Simulation summary

1. Mo2Se3S in No. 156: hybrid DFT (HSE06) calculated E_g (direct) 1.50 eV
2. Si2SBr2 in No. 12: r²SCAN+rVV10 magnetic moment per atom 0.00 μ_B/atom
3. Na3Nb3O6(BO3)2 in No. 189: DFT (r2SCAN) magnetic moment per atom 0.00 μ_B/atom
4. Lu2O2(CO3) in Cmcm: DFT (r2SCAN) calculated density 7.98 g cm⁻³, formation energy ΔE_cp relative to the most competing phases -6 meV per atom, cohesive energy 6.81 eV per atom
5. YGaTe in P-3m1: DFT (r2SCAN) magnetic moment per atom 0.00 μ_B/atom
6. PtSiS in No. 29, temperature: 300: Boltzmann equation in r²SCAN mean phonon thermal conductivity at 300 K calculated with the r2SCAN functional 34.7 W/mK, lattice thermal conductivity along the least conductive direction at 300 K (BTE, r2SCAN) 26.24 W/mK, lattice thermal conductivity anisotropy ratio κ_max/κ_min at 300 K (BTE, r2SCAN) 1.54, mean ratio of phonon line width to phonon frequency at 300 K (DFT-BTE, r2SCAN) 0.2 %, fractional contribution of intermode tunnelling to κ_ph at T = 300 K from the phonon Boltzmann equation in r2SCAN 0.0 %
7. shandite-type Pd3Pb2Se2: isotropic Eliashberg theory in PBEsol isotropic Eliashberg T_c 1.9 K
8. yttrium osmium boride Y3Os8B6 in No. 69: r²SCAN+rVV10 calculated density 13.45 g cm⁻³, formation energy ΔE_cp relative to the most competing phases 50 meV per atom, cohesive energy 7.44 eV per atom, density of states at the Fermi energy 0.61 per eV per atom
9. Dy2OS2 in No. 62: DFT (r2SCAN) (remark: 4f moments left out) magnetic moment per atom 0.00 μ_B/atom
10. cesium tin fluoride (CsSnF3) in No. 160: hybrid DFT (HSE06) calculated VBM–CBM gap 3.95 eV
11. carbon nitride imide (C2HN3): r²SCAN, for one domain at 0 K magnitude of d_33 along [001] 0.5 pC/N
12. Zn(HCO2)(OH) in Cc: DFT (r2SCAN) (remark: without LO-TO splitting) highest-frequency Γ mode without LO–TO splitting 3760 cm^-1
13. CsSnBr2Cl in No. 26: r²SCAN+rVV10, averaged at 300 K average hole effective mass 0.15 m_e
14. calcium chloride (CaCl2) in No. 65: hybrid DFT (HSE06) volume 30.1 A^3/atom; vs experiment: CaCl2 (Pnnm): volume = 28.09 Å³/atom (diffraction)
15. KLuO2 in R-3m: hybrid DFT (HSE06) ΔE_f -2.82 eV per atom
16. vanadium gold aluminum carbide V4AuAlC2 in No. 187: DFT (r2SCAN) volume 12.1 A^3/atom